DFT results

Compound; Space group; measured; Functional; Average volume per atom [Å³ per atom]
YAl₅N₆; C2/m; -; r2SCAN+rVV10; 9
Sb₄S₃Te₂Se; Pm; -; MACE-MPA-0+D3(BJ) (machine-learned potential); 28
HfTa₇C₅; R3m; -; GGA-PBEsol; 13
CoPdGeSi; P2₁; -; GGA-PBEsol; 13
fcc gold; -; volume 16.96 Å³/atom (diffraction); r²SCAN; 18
Sc2MgZnAl2O8; Imm2; -; SevenNet-l3i5 (machine-learned potential); 11
LiAgS; F4̄3m; -; GGA-PBE; 18
fluorite-type cobalt disilicide; -; volume 12.87 Å³/atom (diffraction); GGA-PBEsol; 12